Calculated properties

[B3LYP] trigonal GeZnO2 [P3m1]: calculated min. direct gap = 2.033 eV
[HSEsol] tetragonal LiBPbO4 [I-4], constrained to the LiBGeO4 lattice: calculated min. direct gap = 3.541 eV
[GGA-PBEsol] monoclinic MgZn3O4 [Cm]: calculated min. direct gap = 1.233 eV [lab value: Mg0.25Zn0.75O (alloy, wurtzite, P63mc): band gap = 3.8 eV (film, 300 K, optical absorption)]
[GGA-PBEsol] tetragonal BaSc2HfO6 [P4/mmm]: calculated min. direct gap = 1.548 eV
[HSE06 hybrid DFT] ilmenite-type MnGeO3 [R-3]: calculated min. direct gap = 3.528 eV, maximum local spin moment = 4.548 μB [lab value: ordered moment = 4.6 μB (for Mn, 4.2 K, time-of-flight neutron powder diffraction)]
[HSE06@PBE] tetragonal K2TaNbO6 [P4mm], under biaxial strain of +2% in the (001) plane: calculated min. direct gap = 3.938 eV